Computed values

At the r²SCAN level, calcium scandium silicate (Ia-3d, No. 230) shows a net magnetic moment μ of 0.00 Bohr magnetons per atom.

Measurements on Mn3GaC (Pm-3m) find an ordered moment of 1.54 μB (powder, for Mn, 150 K, neutron diffraction) and a saturation moment per atom of 0.852 μB (cubic perovskite, ferromagnetic cubic phase). At the r²SCAN level, Mn<sub>3</sub>GaC (Pm-3m, No. 221) shows a maximum magnetic moment on an individual atom of 3.07 μ_B, a μ<sub>0M</sub> of 0.00 T, a magnitude of the spin polarization at the Fermi level of 0.00 % and a magnetic energy difference ΔE = E<sub>other</sub> − E<sub>FM</sub> (lowest-energy other order) of -16 meV per magnetic atom.